CaMgZnAl in F-43m (at 3 GPa) was studied in r2SCAN, where its a-axis length equals 6.828 angstrom, its crystal density equals 3.270 g/cm3, its ⟨dNN⟩ equals 2.957 angstrom, its shortest Zn nearest-neighbour distance equals 2.957 angstrom, its distance from zinc to the furthest atom in its first coordination sphere equals 2.957 angstrom and its volumetric strain equals -5.628 %.

Within r2SCAN, Al₃Pd₂La in P6/mmm is found to have an a-axis length of 5.499 angstrom, a c of 4.257 angstrom, a crystal density of 6.445 g/cm3 and a ⟨dNN⟩ of 2.742 angstrom. Experiment gives it a = 5.508, c = 4.227 Å (diffraction).